DFT results

HfSiO4 (I4_1/amd)
functional: r2SCAN, at 300 K with vibrations
vibrationally corrected r²SCAN volume at 300 K: 10.85 Å³ per atom
observed: volume 10.73 Å³/atom (diffraction)

CaMgSi (P4/nmm)
functional: r2SCAN, at 300 K with vibrations
vibrationally corrected r²SCAN volume at 300 K: 23.67 Å³ per atom
observed: CaMgSi (Pnma): volume 22.93 Å³/atom (296 K, diffraction)

PdNi2P (Cmcm)
functional: r2SCAN, at 300 K with vibrations
vibrationally corrected r²SCAN volume at 300 K: 11.99 Å³ per atom

Zn2CdMgTe4 (I-42m)
functional: r2SCAN+rVV10, at 300 K with vibrations
vibrationally corrected r²SCAN volume at 300 K: 31.18 Å³ per atom

karrooite (MgTi2O5) (Cmcm)
functional: r2SCAN, at 300 K with vibrations
vibrationally corrected r²SCAN volume at 300 K: 11.48 Å³ per atom
observed: volume 11.37 Å³/atom (diffraction)

ZnSO4 (I-4)
functional: r2SCAN, at 300 K with vibrations
vibrationally corrected r²SCAN volume at 300 K: 15.14 Å³ per atom
observed: ZnSO4 (Pnma): volume 11.55 Å³/atom (diffraction)

CrB-type YGe (Cmcm)
functional: r2SCAN, at 300 K with vibrations
vibrationally corrected r²SCAN volume at 300 K: 23.00 Å³ per atom

K2Al2O7H6 (Aea2)
functional: r2SCAN, at 300 K with vibrations
vibrationally corrected r²SCAN volume at 300 K: 11.49 Å³ per atom

Ti3MoGa2 (P-3m1)
functional: r2SCAN, at 300 K with vibrations
vibrationally corrected r²SCAN volume at 300 K: 15.68 Å³ per atom

GaFe7 (I4/mmm)
functional: r2SCAN, at 300 K with vibrations
vibrationally corrected r²SCAN volume at 300 K: 12.03 Å³ per atom

NbNaO2 (P6_3/mmc)
functional: r2SCAN+rVV10, at 300 K with vibrations
vibrationally corrected r²SCAN volume at 300 K: 10.93 Å³ per atom
observed: volume 11.01 Å³/atom (diffraction)

Ta2MnFe3 (P63/mmc)
functional: r2SCAN, at 300 K with vibrations
vibrationally corrected r²SCAN volume at 300 K: 13.61 Å³ per atom

AuScGe (P6_3mc)
functional: r2SCAN, at 300 K with vibrations
vibrationally corrected r²SCAN volume at 300 K: 18.89 Å³ per atom
observed: volume 18.34 Å³/atom (diffraction)

Fe2W Laves phase
functional: r2SCAN, at 300 K with vibrations
vibrationally corrected r²SCAN volume at 300 K: 12.97 Å³ per atom

orthorhombic BeSiN2 (Pna2_1)
functional: r2SCAN, at 300 K with vibrations
vibrationally corrected r²SCAN volume at 300 K: 8.43 Å³ per atom
observed: volume 8.36 Å³/atom (diffraction)

B20 MnGe
functional: r2SCAN, at 300 K with vibrations
vibrationally corrected r²SCAN volume at 300 K: 14.69 Å³ per atom